First-principles data

Q: What does DFT-PBEsol give for orthorhombic InZnY (Imma, orthorhombic)?
A: The electronic DOS in a window of about ±0.2 eV centered on the Fermi energy is 0.801 states/eV per atom.

Task: estimate the DFT-PBE result for tetragonal TiZrSr2O6 (P4/mmm, tetragonal).
Answer: formation energy -3.17 eV/atom

Q: What does DFT-PBEsol give for tetragonal Mo2Ba3O7 (I4/mmm, tetragonal) (-1% (110) biaxial strain)?
A: The lattice constant a is 4.017 Å, the length of lattice vector c is 21.04 Å, the density is 7.005 g cm⁻³, the ⟨d_NN⟩ is 2.173 Å, the shortest Mo–X distance (X in the first shell) is 1.974 Å and the longest center-to-vertex distance in the Mo coordination polyhedron is 2.024 Å.

Task: estimate the BLYP+D3(BJ) result for NaNO2 (Imm2) (-0.8% uniaxial strain along [001]).
Answer: mean atomic volume 12.8 Å^3/atom
As measured, unstrained NaNO2 (Imm2) has a volume of 13.83 Å³/atom (diffraction).